formula & symmetry & system & functional & remark & result & expt. \\
\hline
cadmium metaarsenate (CdAs$_2$O$_6$) & P$\bar{3}$1m & on the lattice of MnAs2O6 & PBE & - & elastic tensor component C$_{33}$ 203.5 GPa; elastic tensor component C$_{44}$ 56.40 GPa; ν$_{VRH}$ 0.316; aggregate compressional wave velocity V$_P$ 6.730 km/s; transverse elastic wave velocity in the polycrystal 3.489 km/s; θ$_D$ from elastic constants 524.8 K & - \\
Ti8CN3 & P2/m & +4.5% uniaxial strain along [010], other dimensions held & PET-MAD-S 1.6 (machine-learned potential) & - & E$_{strained}$ − E$_{unstrained}$ 28.28 meV per atom; applied uniaxial stress (σ > 0 for tension) 15.35 GPa & - \\
LiInSn2O6 & Pmm2 & - & PBE0@PBE & - & computed minimum vertical band gap 3.187 eV & - \\
ditantalum pentoxide (Ta$_2$O$_5$) & Cmmm & -1.5% biaxial strain in the (010) plane & PBEsol & - & atomic volume 13 Å³ per atom & unstrained Ta2O5 (Pmmm): volume 12.73 Å³/atom (diffraction) \\
HfWVC3 & P-3m1 & - & optB88-vdW & - & atomic volume 11 Å³ per atom & - \\
ordered In$_{0.5}$Ga$_{0.5}$Sb & P3m1 & - & PET-MAD-S 1.6 (machine-learned potential) & - & atomic volume 32 Å³ per atom & - \\
ordered NaTa$_{0.5}$Nb$_{0.5}$O$_3$ & P4/mmm & -1.5% uniaxial strain along [100] & PBEsol & doubtful & average electron effective mass 0.39 m_0 & - \\
Si2CGe & Pmn21 & - & GFN1-xTB (tight binding) & doubtful: it relaxed to a cell whose proportions differ from the given one's by over 8% & atomic volume 16 Å³ per atom & - \\
F$_2$FeO$_2$Ru & C2/c & - & PBE+U & - & unit-cell edge length a 12.54 Å; cell parameter along the b axis 4.985 Å; c-axis length 5.541 Å; β angle of the conventional unit cell 90.30 deg & - \\
NiCu9 & P-6m2 & -2% uniaxial strain along [11-20] & PBEsol & - & average lateral strain 0.581 % & - \\
ordered In$_{0.5}$Al$_{0.5}$N & Cm & - & PBEsol & - & computed VBM–CBM gap 1.3 eV & In0.5Al0.5N (alloy, wurtzite, P63mc): optical gap 2.56 eV (film, sputtered on sapphire, degenerate n-type 10^20-10^21 cm-3, Burstein-Moss shifted) \\
ordered Cd$_{0.5}$Zn$_{0.5}$Te & P3m1 & - & LDA & without LO-TO splitting & maximum zone-center phonon frequency (no LO-TO splitting) 181 cm-1 & - \\
In4Se3S & P3m1 & - & PBE+D3(BJ) & - & average electron effective mass 0.09 m_0 & - \\
NaSbTe2 & P3m1 & - & PET-OMat-S (machine-learned potential) & - & formation energy from the elements -0.3 eV per atom & - \\
Cd$_4$S$_6$Si & Cc & - & PBEsol & - & atomic volume 23 Å³ per atom & volume 22.78 Å³/atom (diffraction) \\
IrMn$_2$Na$_3$O$_6$ & C2/m & - & r2SCAN & - & magnetic moment per atom 0.7 μB/atom & - \\
Fe$_3$Pt$_3$ScTa & P$\bar{4}$m2 & +2% biaxial strain in the (001) plane & PBE & - & atomic volume 15 Å³ per atom & - \\
ordered GeS$_{0.5}$Se$_{0.5}$ & - & 2D sheet & PBE & - & VBM depth below vacuum 5.0 eV & - \\
ZnS & R3m & - & vdW-DF-cx & - & atomic volume 19 Å³ per atom & ZnS (16-layer polytype, P63mc): volume 19.78 Å³/atom (diffraction) \\
AgCo$_3$Cu$_3$Ni & P$\bar{6}$m2 & - & PBEsol & - & formation energy from the elements 0.2 eV per atom & - \\
ordered CsPbBr$_{1.5}$Cl$_{1.5}$ & R$\bar{3}$m & -1% biaxial strain in the (0001) plane & SevenNet-0 (machine-learned potential) & - & E$_{strained}$ − E$_{unstrained}$ 0.573 meV per atom; half-trace of the in-plane stress tensor (compression negative) -0.213 GPa & - \\
TiMoAl6 & P4/mmm & -3.6% biaxial strain in the (001) plane & LDA & - & atomic volume 14 Å³ per atom & - \\
CaMoO$_6$Pb$_2$ & Fm$\bar{3}$m & - & revTPSS & - & computed VBM–CBM gap 1.7 eV & - \\
NaInClBr & P4mm & - & PBEsol & - & m$_h$* (harmonic average over directions) 0.861 m_0 & - \\
InO$_4$SrV & I4mm & - & PBEsol & - & density of states within about 0.2 eV of the Fermi energy 0.266 states/eV per atom & - \\
Ag3Bi2SbSe6 & P-3m1 & +1.2% shear strain between [1-100] and [0001] & PET-MAD-S 1.6 (machine-learned potential) & - & E$_{strained}$ − E$_{unstrained}$ 0.191 meV per atom; shearing stress (τ) 0.211 GPa & - \\
Fe2Pt3Ni3 & P4mm & -1.5% biaxial strain in the (001) plane & PBEsol & - & unit-cell edge length a 3.689 Å; c-axis length 7.306 Å; mass per unit volume 14.58 g/cc; average distance from each atom to its closest neighbor 2.521 Å; smallest first-neighbour distance of platinum 2.553 Å; longest Pt bond length in the first coordination shell 2.755 Å & - \\
ordered PbS$_{0.5}$Se$_{0.25}$Te$_{0.25}$ & Cmmm & -1% uniaxial strain along [010] & PET-OMat-S (machine-learned potential) & - & atomic volume 30 Å³ per atom & - \\
ordered W$_{0.25}$Mo$_{0.75}$S$_{1.25}$Se$_{0.75}$ & Pm & +1% uniaxial strain along [010] & PBE+D3(BJ) & - & static relative permittivity 13 & - \\
CuAu-ordered GaAs$_{0.5}$Sb$_{0.5}$ & P$\bar{4}$m2 & - & PBE & doubtful & G$_{Hill}$ 28.93 GPa; E$_{Hill}$ 73.40 GPa; elastic tensor component C$_{11}$ 90.72 GPa; elastic tensor component C$_{12}$ 30.67 GPa; elastic tensor component C$_{13}$ 37.00 GPa; elastic tensor component C$_{33}$ 84.51 GPa & - \\
CdIrLi$_2$ & F$\bar{4}$3m & - & optB86b-vdW & without LO-TO splitting & maximum zone-center phonon frequency (no LO-TO splitting) 372 cm-1 & - \\
dihafnium nitride (Hf$_2$N) & P4$_2$/mnm & +3% uniaxial strain along [001], other dimensions held & PBE & - & average distance from each atom to its closest neighbor 2.230 Å; smallest first-neighbour distance of nitrogen 2.230 Å; longest N bond length in the first coordination shell 2.282 Å & - \\